First-principles data

Q: What does PBEsol give for the tetragonal Mg4AgIn5(110) surface in P4/mmm (4.5-Å-thick slab) (remark: doubtful)?
A: The density of states within about 0.2 eV of the Fermi level is 0.497 states/eV per atom.

Q: What does r2SCAN give for the tetragonal YPt5Al2(100) surface in I4/mmm (8.1-Å-thick slab)?
A: The density of states within about 0.2 eV of the Fermi level is 0.402 states/eV per atom.

Task: estimate the optPBE-vdW result for the orthorhombic Nb2B3(001) surface in Cmcm (6.2-Å-thick slab).
Answer: density of states within about 0.2 eV of the Fermi level 0.388 states/eV per atom

Task: estimate the r²SCAN+SOC result for the monoclinic TaNb6Mo2(100) surface in C2/m (9.7-Å-thick slab).
Answer: density of states within about 0.2 eV of the Fermi level 0.941 states/eV per atom

Q: What does vdW-DF2 give for the (010) surface of HfCoSi in Pnma (9.5 Å film)?
A: The density of states within about 0.2 eV of the Fermi level is 0.829 states/eV per atom.

Q: What does r2SCAN give for the orthorhombic Ba3CaMg(001) surface in Cmcm (6.2-Å-thick slab)?
A: The density of states within about 0.2 eV of the Fermi level is 1.190 states/eV per atom.

Task: estimate the r2SCAN result for a thin film exposing the (100) face of YAu (thickness ~11 Å, Ag replacing the outermost Au atoms).
Answer: density of states within about 0.2 eV of the Fermi level 0.664 states/eV per atom

Task: estimate the LDA result for the tetragonal In2SbSe(110) surface in P4/mmm (11.9-Å-thick slab) (remark: doubtful).
Answer: density of states within about 0.2 eV of the Fermi level 0.335 states/eV per atom

Q: What does PBEsol give for the tetragonal BaY2O2(100) surface in I4/mmm (7.9-Å-thick slab)?
A: The density of states within about 0.2 eV of the Fermi level is 0.841 states/eV per atom.

Q: What does r²SCAN+SOC give for cubic TaW2Mo in F-43m?
A: The density of states within about 0.2 eV of the Fermi level is 0.400 states/eV per atom and the mean Fermi velocity is 7.555 10⁵ m/s.

Q: What does r2SCAN give for tetragonal Zr2TiGa2 in P4/mbm?
A: The density of states within about 0.2 eV of the Fermi level is 0.454 states/eV per atom, the spin polarisation near the Fermi level is 20.09 % and the largest spin moment on one atom is 1.236 μB.

Q: What does r2SCAN give for the rhombohedral Mg2BiN(11-20) surface in R-3m (8.2-Å-thick slab)?
A: The density of states within about 0.2 eV of the Fermi level is 0.416 states/eV per atom.

Q: What does PBEsol give for a thin film exposing the (110) face of MgY2Au (thickness ~8 Å, Cu replacing the outermost Au atoms) (remark: doubtful)?
A: The density of states within about 0.2 eV of the Fermi level is 1.077 states/eV per atom.

Q: What does r2SCAN give for the tetragonal RhGaO4(100) surface in I4_1md (9.5-Å-thick slab)?
A: The density of states within about 0.2 eV of the Fermi level is 0.835 states/eV per atom.

Task: estimate the MS-PBEl result for the (11-20) surface of LaYP2 in R-3m (10.2 Å film).
Answer: density of states within about 0.2 eV of the Fermi level 0.248 states/eV per atom

Q: What does r2SCAN give for the tetragonal Y4HfRh5(110) surface in P4/mmm (7.0-Å-thick slab)?
A: The density of states within about 0.2 eV of the Fermi level is 0.646 states/eV per atom.

Task: estimate the PBEsol result for the orthorhombic Y3Rh(100) surface in Pnma (3.5-Å-thick slab).
Answer: density of states within about 0.2 eV of the Fermi level 1.516 states/eV per atom

Task: estimate the PBEsol result for tetragonal TaB2 in I4_1/amd.
Answer: density of states within about 0.2 eV of the Fermi level 0.298 states/eV per atom, shear modulus (Hill average) 217.4 GPa, Young's modulus (Hill average) 532.2 GPa, elastic constant C11 555.7 GPa, elastic constant C12 206.7 GPa and elastic constant C13 179.3 GPa
In the lab, TaB2 (P6/mmm) shows a shear modulus of 228 GPa (powder) and a Young's modulus of 550 GPa.

Q: What does r²SCAN+SOC give for the tetragonal YFeIrSi2(100) surface in I-4m2 (4.0-Å-thick slab)?
A: The density of states within about 0.2 eV of the Fermi level is 0.568 states/eV per atom, the largest spin moment on one atom is 2.845 μB and the largest orbital moment on one atom, in size is 0.066 μB.

Task: estimate the LDA result for the cubic LaScGa2(110) surface in Fm-3m (10.0-Å-thick slab).
Answer: density of states within about 0.2 eV of the Fermi level 0.919 states/eV per atom

Q: What does LDA give for the tetragonal Ti2In3(110) surface in P4/m (9.5-Å-thick slab)?
A: The density of states within about 0.2 eV of the Fermi level is 1.026 states/eV per atom.

Q: What does HSE06 give for the tetragonal AgSn4Se5(100) surface in I4/m (9.2-Å-thick slab)?
A: The density of states within about 0.2 eV of the Fermi level is 0.266 states/eV per atom.

Q: What does r2SCAN give for the rhombohedral Sc6BiO12(10-11) surface in R-3 (11.9-Å-thick slab)?
A: The density of states within about 0.2 eV of the Fermi level is 0.444 states/eV per atom.

Q: What does PBEsol give for a thin film exposing the (11-20) face of NbRuCo (around 8 Å in thickness)?
A: The density of states within about 0.2 eV of the Fermi level is 0.795 states/eV per atom.

Q: What does r2SCAN give for the orthorhombic TiGe(001) surface in Cmcm (12.8-Å-thick slab)?
A: The density of states within about 0.2 eV of the Fermi level is 0.468 states/eV per atom.

Task: estimate the r2SCAN result for a thin film exposing the (110) face of ThSb (thickness ~11 Å, La replacing the outermost Th atoms).
Answer: density of states within about 0.2 eV of the Fermi level 0.718 states/eV per atom

Task: estimate the HISS+SOC result for Sc3Pd2Zn3 in P-62m.
Answer: density of states within about 0.2 eV of the Fermi level 0.433 states/eV per atom

Task: estimate the r²SCAN+rVV10 result for Ti2MoGe6 in C222.
Answer: density of states within about 0.2 eV of the Fermi level 0.311 states/eV per atom

Q: What does r²SCAN+rVV10 give for the (110) surface of IrCoGa2 in P4/mmm (8.3 Å film)?
A: The density of states within about 0.2 eV of the Fermi level is 0.415 states/eV per atom, the spin polarisation near the Fermi level is -15.08 % and the largest spin moment on one atom is 1.100 μB.

Task: estimate the r2SCAN result for the (001) surface of La4Zn2O in I4/mmm (21.8 Å film).
Answer: density of states within about 0.2 eV of the Fermi level 0.712 states/eV per atom

Q: What does LDA give for the rhombohedral Po(10-11) surface in R-3m (13.1-Å-thick slab) (remark: doubtful)?
A: The density of states within about 0.2 eV of the Fermi level is 0.557 states/eV per atom.

Q: What does r2SCAN give for the (10-11) surface of Nb7Rh6 in R-3m (13.3 Å film)?
A: The density of states within about 0.2 eV of the Fermi level is 1.038 states/eV per atom.